DFT results

Q: What does DFT (LDA) give for dipotassium telluride (K2Te) (Fm-3m) (+4.5% uniaxial strain along [001], other dimensions held)?
A: The strain energy Es is 5.371 meV atom⁻¹ and the uniaxial stress (tension positive) is 1.178 GPa.

Task: estimate the rev-vdW-DF2 result for Ca2 Rh1 Si1 (Amm2).
Answer: E_f -0.49 eV/atom

Q: What does DFT (r2SCAN) give for F1 H2 Na3 (I4/mmm)?
A: The a is 3.330 Å, the unit-cell parameter c is 14.14 Å, the mass density is 1.905 g cm⁻³, the average distance from each atom to its closest neighbor is 2.332 Å and the mean interatomic distance between sodium and its 6 nearest neighbouring atoms is 2.356 Å.

Task: estimate the HISS+SOC result for Al3 Co2 Rh1 (Cmmm).
Answer: calculated Eg 0.00 eV

Q: What does DFT (PBEsol) give for Ag2 Ga1 In1 Se1 Te3 (P1) (remark: without LO-TO splitting)?
A: The highest-frequency Γ mode without LO–TO splitting is 217 cm^-1.

Task: estimate the PBEsol+SOC result for RbNaLi2Te2 (P4mm).
Answer: electron effective mass m* 0.23 m0

Task: estimate the DFT (PBEsol) result for Al1 Lu1 Nb2 O8 (Cm) (remark: doubtful).
Answer: hole effective mass (harmonic mean over directions) 4.625 m0

Q: What does PET-OMat-S (machine-learned potential) give for metallic rhodium (Rh) (P63/mmc) (+1% biaxial strain in the (0001) plane)?
A: The atomic volume is 14.2 A^3/atom.
Experiment gives unstrained Rh (Fm-3m) a volume of 13.75 Å³/atom (diffraction).

Task: estimate the DFT (PBEsol) result for Ag3 Rb3 Sb2 (R-3m) (remark: without LO-TO splitting).
Answer: highest-frequency Γ mode without LO–TO splitting 203 cm^-1

Task: estimate the MACE-MPA-0 (machine-learned potential) result for Ag1 Ir2 Ru3 (P3m1).
Answer: arithmetic mean of the Voigt and Reuss shear moduli 128.2 GPa, E_VRH 330.8 GPa, C11 546.5 GPa, C12 198.0 GPa, C13 127.2 GPa and C33 407.6 GPa

Task: estimate the DFT (r2SCAN) result for C1 Ga1 O1 Y1 (R-3m) (-4.5% uniaxial strain along [1-100], other dimensions held).
Answer: lowest optical phonon frequency at Γ (imaginary shown as negative) 89.89 cm^-1, mean clamped-ion dielectric constant 7.436 and polarization-averaged long-wavelength refractive index 2.727

Q: What does r2SCAN+D3(BJ) give for Ba1 Lu4 O9 Sr2 (R3)?
A: The hole effective mass (harmonic mean over directions) is 1.214 m0, the highest phonon frequency at q = 0 for the cell used in the calculation is 704.8 cm^-1 and the mixing enthalpy with respect to R3 Ba3Lu4O9 and R3 Sr3Lu4O9 is -13.01 meV atom⁻¹.

Task: estimate the PET-MAD-S 1.6 (machine-learned potential) result for Cs3KAu2P2 (Pm).
Answer: bulk modulus B0 20 GPa

Q: What does PBEsol+D3 give for aluminium antimonide (AlSb) (P63/mmc)?
A: The E_f is 0.00 eV/atom.
As measured, AlSb (zincblende, F-43m) has a formation enthalpy of -50.2 kJ/mol (300 K).

Q: What does DFT (r2SCAN) give for C6 Ca2 Mg1 N6 O6 (R-3)?
A: The mean clamped-ion dielectric constant is 3.306, the polarization-averaged long-wavelength refractive index is 1.818 and the signed birefringence (nε − nω) is -0.314.

Task: estimate the MACE-MPA-0 (machine-learned potential) result for TiNb2TaC3 (R3m) (remark: without LO-TO splitting).
Answer: highest-frequency Γ mode without LO–TO splitting 637 cm^-1

Task: estimate the DFT (PBEsol) result for Ag1 Se2 Y1 (P3m1) (on the lattice of YAgS2).
Answer: average distance from each atom to its closest neighbor 2.530 Å and average first-shell bond length around the Se site 2.651 Å

Q: What does PET-MAD-S 1.6 (machine-learned potential) give for β-tellurium(VI) oxide (+1.6% biaxial strain in the (10-10) plane, other dimensions held)?
A: The strain energy Es is 6.140 meV atom⁻¹ and the average in-plane normal stress (+ tensile, − compressive) is 5.140 GPa.

Q: What does PBEsol+D3(BJ) give for Hg4 Mg1 S4 Se1 (R3m)?
A: The atomic volume is 24.8 A^3/atom.

Task: estimate the hybrid DFT (HSE06) result for Ba2 S6 Sn1 Ti1 (Fm-3m).
Answer: lowest optical phonon frequency at Γ (imaginary shown as negative) -127.2 cm^-1

Q: What does DFT (PBEsol) give for Fe2 Mo1 Rh1 (I4/mmm)?
A: The density of electronic states g(E) within roughly 0.2 eV on either side of the Fermi level is 1.226 states/eV per atom, the mean Fermi speed is 3.078 10⁵ m/s, the spin polarization near the Fermi level is -13.43 %, the arithmetic mean of the Voigt and Reuss shear moduli is 136.7 GPa, the E_VRH is 310.7 GPa and the C11 is 305.8 GPa.

Task: estimate the DFT (PBEsol) result for Hf1 Mg2 O6 Ti1 (R3) (+1.5% uniaxial strain along [0001]).
Answer: static k value 22.0

Q: What does DFT (PBEsol) give for Cd1 Hg5 S2 Se4 (P1)?
A: The lowest optical phonon frequency at Γ (imaginary shown as negative) is 21.75 cm^-1.

Task: estimate the HSE12 result for B1 In2 Ir2 (Immm).
Answer: lowest optical phonon frequency at Γ (imaginary shown as negative) 85.70 cm^-1